CsCl-type AlRu | r2SCAN meta-GGA | theoretical energy band gap: 0.00 eV [expt.: band gap 0 eV (metallic, no gap)]
hexagonal In4NiCuAg2 (space group P-6m2, no. 187), superlattice with a 1 + 1 repeat | r2SCAN meta-GGA | theoretical energy band gap: 0.00 eV
Hf4MnFe3 (space group P4/mmm) | BLYP | theoretical energy band gap: 0.00 eV
Au8CuAgIn2 (space group Pmmm), 1 + 1 superlattice | WC | theoretical energy band gap: 0.00 eV
tetragonal CdCaO2 (space group P4/nmm, no. 129), superlattice with a 4 + 4 repeat | HSE06 hybrid DFT | theoretical energy band gap: 1.92 eV [expt.: Cd0.5Ca0.5O (alloy, Fm-3m): optical gap 2.83 eV]
trigonal PbSrH2O2ClBr (space group P3m1, no. 156), superlattice with a 1 + 1 repeat | HSE06 hybrid DFT | theoretical energy band gap: 4.10 eV
Ti2TaMoCu2 (space group P21/m), 2 + 2 superlattice | r2SCAN+SOC | theoretical energy band gap: 0.00 eV
trigonal Zn2MgCaO2S2 (space group P3m1, no. 156), superlattice with a 2 + 2 repeat | DFT (PBEsol) | theoretical energy band gap: 1.83 eV
tetragonal CuCo2 (space group I4/mmm, no. 139) | DFT (PBEsol) | theoretical energy band gap: 0.00 eV
trigonal LuGdO3 (space group P-3m1, no. 164), superlattice with a 2 + 2 repeat | r2SCANh | theoretical energy band gap: 5.51 eV
Cu3Ru3Ir2 (space group P-3m1), 2 + 2 superlattice | r2SCAN meta-GGA | theoretical energy band gap: 0.00 eV
rhombohedral GaPd2Ba (space group R-3m, no. 166) | r2SCAN meta-GGA | theoretical energy band gap: 0.00 eV
orthorhombic SnO (space group Pbcm, no. 57) | GW (G0W0 from r2SCAN) | theoretical energy band gap: 2.38 eV [expt.: SnO (P4/nmm): band gap 0.7 eV]
Ca4LaLuGe2N2 (space group P4/mmm), 2 + 2 superlattice | DFT (PBEsol) | theoretical energy band gap: 0.00 eV
SrCaCo4Ga4 (space group F222), 1 + 1 superlattice | r2SCANh (remark: doubtful) | theoretical energy band gap: 0.48 eV
rhombohedral Ni3Co3Ru2Ta2Ti2 (space group R3m, no. 160), superlattice with a 1 + 1 repeat | HSE06 hybrid DFT | theoretical energy band gap: 0.00 eV
orthorhombic SnTi3 (space group Pmmn, no. 59) | DFT (PBEsol) | theoretical energy band gap: 0.00 eV
AgAuF4 (space group Pmmm), 1 + 1 superlattice | rev-vdW-DF2 | theoretical energy band gap: 0.00 eV
cubic Ba3GeO (space group Pm-3m, no. 221) | LDA (VWN) | theoretical energy band gap: 0.00 eV [expt.: Ba3GeO (orthorhombic inverse perovskite, Pnma): band gap 0.58 eV (ceramic, 300 K, diffuse reflectance)]
orthorhombic Sn2Sb2O4ICl (space group Amm2, no. 38) | HSE06 hybrid DFT | theoretical energy band gap: 2.48 eV
Y2Hf4C3N3 (space group P2/c), 2 + 2 superlattice | r2SCAN meta-GGA | theoretical energy band gap: 0.00 eV
pyrite-type RuO2 | optB88-vdW | theoretical energy band gap: 0.00 eV [expt.: RuO2 (rutile, P42/mnm): band gap 0 eV (metallic, no gap)]
tetragonal Ni2YSiGe (space group P4/nmm, no. 129), superlattice with a 1 + 1 repeat | HSE06 hybrid DFT | theoretical energy band gap: 0.00 eV
CuAgC4N6 (space group Amm2), 2 + 2 superlattice | HSE06+D3 | theoretical energy band gap: 4.02 eV
CsRbMg2Sb2 (space group P4mm) | r2SCAN+rVV10 | theoretical energy band gap: 1.28 eV
tetragonal ordered Cd0.5Hg0.5S (space group P4/nmm, no. 129), superlattice with a 4 + 4 repeat | AM05 | theoretical energy band gap: 0.00 eV
Ga3AsSb2 (space group F222) | HSE12 | theoretical energy band gap: 0.00 eV
orthorhombic PbPdS (space group Pca2_1, no. 29) | r2SCAN meta-GGA | theoretical energy band gap: 0.00 eV
trigonal HfSeTe (space group P-3m1, no. 164) | N12-SX | theoretical energy band gap: 0.25 eV
Nb3In (space group Pm-3n) | HSE06 hybrid DFT | theoretical energy band gap: 0.00 eV [expt.: band gap 0 eV (a metal, no gap)]
orthorhombic In2Ga2PAs3 (space group Pmm2, no. 25) | HSE06 hybrid DFT | theoretical energy band gap: 0.84 eV
tetragonal Al4Co2Mn (space group P4/mmm, no. 123) | r2SCAN meta-GGA (remark: not the ground state; doubtful) | theoretical energy band gap: 0.00 eV